Computed values

| crystal | symmetry | case | theory | remark | result | expt. |
|---|---|---|---|---|---|---|
| LiInRbKCl6 | #216 | - | PET-OMat-S (machine-learned potential) | - | compression modulus 22 GPa | - |
| HgCdBr2I2 | #115 | -1.5% isotropic strain within the (001) plane | PBE+D3(BJ) | without LO-TO splitting | highest Γ-point phonon frequency 173 cm⁻¹ | - |
| WP2 | Cmc21 | - | DFT-LDA | - | volume per atom 14 Å^3/atom | volume 14.64 Å³/atom (diffraction) |
| Hf2SrBaO6 | #123 | +1.5% shear deformation between [110] and [001] | r²SCAN | - | average nearest-neighbor distance ⟨d_NN⟩ 2.227 Å; min. Hf–1NN distance 2.040 Å; largest Hf–ligand distance in the first coordination shell 2.095 Å | - |
| NaO4I | #88 | under uniaxial strain of +2.4% in the [110] direction | PW91 | - | volume per atom 15 Å^3/atom | unstrained NaO4I (I41/a): volume 14.18 Å³/atom (diffraction) |
| Cd3B2Si3C2 | #187 | - | DFT-LDA | - | average DOS within approximately ±0.2 eV of the Fermi level 0.260 states/eV per atom | - |
| kalsilite AlKSiO4 | #159 | - | GGA-PBEsol | - | formation energy -2.9 eV per atom | AlKSiO4 (kaliophilite): formation enthalpy -2121.3 kJ/mol (298 K) |
| BaZrO3 (barium zirconate) | #140 | -1.5% strain along the [001] axis, no transverse cell relaxation | SevenNet-0 (machine-learned potential) | without LO-TO splitting | highest Γ-point phonon frequency 799 cm⁻¹ | unstrained BaZrO3 (cubic perovskite, Pm-3m): highest zone-centre phonon 516 cm⁻¹ (single crystal, infrared reflectivity with Kramers-Kronig analysis) |
| Rb4HCl3 | #123 | -1.5% isotropic strain within the (100) plane | PBEsol+D3 | - | volume per atom 33 Å^3/atom | - |
| cubic perovskite lead zirconate | - | - | GGA-PBEsol | - | G_H 82.71 GPa; VRH-averaged elastic modulus E 213.2 GPa; C11 324.0 GPa; C12 90.90 GPa; C44 65.56 GPa | C11 212.3 GPa (cubic perovskite, single crystal, paraelectric phase, about 151 K above the antiferroelectric transition, Brillouin light scattering), C44 71.3 GPa (cubic perovskite, single crystal, paraelectric phase, about 151 K above the antiferroelectric transition, Brillouin light scattering) |
| TaNbS2Se2 | #156 | -3% isotropic strain within the (0001) plane | r²SCAN | - | computed electronic band gap 0.0 eV | - |
| Al3B3N5As | #8 | - | GGA-PBEsol | - | density ρ 3.413 g cm⁻³; average nearest-neighbor distance ⟨d_NN⟩ 1.642 Å; a-axis lattice constant 12.44 Å; cell parameter along the b axis 3.051 Å; lattice parameter c 7.098 Å; ∠(a, c) of the conventional cell 111.1 deg | - |
| Hf2Ti3N5 | I4/mmm | +2.4% uniaxial strain along [001] | GGA-PBE | - | volume per atom 11 Å^3/atom | - |
| Sc2ZnSn | P4/mmm | - | GGA-PBEsol | - | volume per atom 20 Å^3/atom | - |
| VOCl (vanadium(III) oxychloride) | - | 2D form, ε_biax = -2% in plane | r²SCAN+rVV10 | - | maximum site-projected spin moment 1.873 μB | - |
| Mo2W3TaN6 | #156 | -0.8% isotropic strain within the (0001) plane | PET-OMat-S (machine-learned potential) | - | ΔE vs. the undeformed cell 2.299 meV atom⁻¹; average in-plane normal stress (+ tensile, − compressive) -4.510 GPa | - |
| AlAsO4 | I-4 | -2% uniaxial strain along [001] | PET-OMat-S+D3(BJ) (machine-learned potential) | - | volume per atom 16 Å^3/atom | unstrained AlAsO4 (P3121): volume 13.68 Å³/atom (diffraction) |
| ordered Hf1.5Zr1.5N2 | #8 | under uniaxial strain of +1% in the [001] direction | GGA-PBEsol | - | a-axis lattice constant 15.59 Å; cell parameter along the b axis 3.204 Å; lattice parameter c 5.617 Å; density ρ 10.31 g cm⁻³; average nearest-neighbor distance ⟨d_NN⟩ 2.256 Å; min. Zr–1NN distance 2.273 Å | - |
| ordered MgSe0.25Te0.75 | #187 | - | PET-OMat-S (machine-learned potential) | - | volume per atom 25 Å^3/atom | - |
| Na2Sr2CS | P-6 | -1.5% uniaxial strain along [0001] | GGA-PBEsol | - | average transverse strain 0.505 % | - |
| ordered Cd0.25Mg0.75O | #115 | - | PET-OMat-S (machine-learned potential) | - | compression modulus 108 GPa | - |
| chalcopyrite copper indium diselenide | #122 | +0.5% isotropic strain within the (001) plane | PET-OMat-S+D3(BJ) (machine-learned potential) | - | volume per atom 24 Å^3/atom | unstrained CuInSe2 (I-42d): volume 24.30 Å³/atom (293 K, diffraction) |
| titanium dioxide(B) | #12 | +0.75% isotropic strain within the (100) plane | GGA-PBEsol | - | electron effective mass m* 1.99 m₀ | unstrained TiO2 (anatase, I41/amd): electron mass 1 m_e (approximate) |
| Al2Ga2P3As | Pm | at 1 GPa | GGA-PBE | doubtful: the k-points may have missed a band edge, or a crossing of bands | computed electronic band gap 1.2 eV | - |